Calculated properties

When 3R-WS2 ((10-10) biaxial strain, ε = -1%) is calculated with PBE+D3(BJ), the atomic volume is 17.1 Å³ per atom. As measured, unstrained WS2 (R3m) has a volume of 17.74 Å³/atom (diffraction). We ran PBE+D3(BJ) on monoclinic PSeS in C2/m and found that its atomic volume is 20.7 Å³ per atom. When LiICl2 in R-3m is calculated with LDA, the atomic volume is 28.7 Å³ per atom. When rhombohedral K4AlTaCl12 in R-3m is calculated with MACE-MPA-0 (machine-learned potential) (remark: doubtful: it relaxed to a cell whose proportions differ from the given one's by over 8%), the atomic volume is 30.9 Å³ per atom. When Ti2NbCo2Al3 in Pmm2 (-2.4% uniaxial strain along [100]) is calculated with PET-OMat-S (machine-learned potential), the atomic volume is 14.6 Å³ per atom. When K2LiCr3F12 in R-3m is calculated with PBE+U, the atomic volume is 15.4 Å³ per atom. When rhombohedral FeMn3Si4 in R3 is calculated with PBEsol, the atomic volume is 11.0 Å³ per atom. When Ge3C in P3m1 is calculated with r²SCAN+rVV10, the atomic volume is 17.1 Å³ per atom. We ran rev-vdW-DF2 on trigonal CdZnTe2 in P3m1 (under uniaxial strain of -3% in the [11-20] direction) and found that its atomic volume is 32.4 Å³ per atom. When rhombohedral Li6TeO6 in R-3 ((0001) biaxial strain, ε = +3.6%) is calculated with PET-OMAD-S (machine-learned potential), the atomic volume is 10.5 Å³ per atom. Measurements on unstrained Li6TeO6 (R-3) find a volume of 9.70 Å³/atom (diffraction). We ran MACE-MPA-0 (machine-learned potential) on wurtzite CdSe in P63mc and found that its atomic volume is 30.3 Å³ per atom. Experiment gives it a volume of 28.05 Å³/atom (diffraction). When AlInGa6Sb6As2 in Imm2 is calculated with PBE, the atomic volume is 29.3 Å³ per atom. We ran PBEsol on monoclinic HfW2O6 in C2 and found that its atomic volume is 13.7 Å³ per atom. When tetragonal Ba2MnMoO6 in P4/mmm is calculated with PBEsol, the atomic volume is 12.7 Å³ per atom. Measurements on Ba2MnMoO6 (Fm-3m) find a volume of 13.69 Å³/atom (diffraction). We ran PET-OMAD-S (machine-learned potential) on monoclinic LaYSc2O6 in Cm (under uniaxial strain of +2.25% in the [100] direction) and found that its atomic volume is 13.2 Å³ per atom. We ran MACE-MPA-0 (machine-learned potential) on tetragonal Ba2PbSnO6 in P4/mmm and found that its atomic volume is 15.6 Å³ per atom.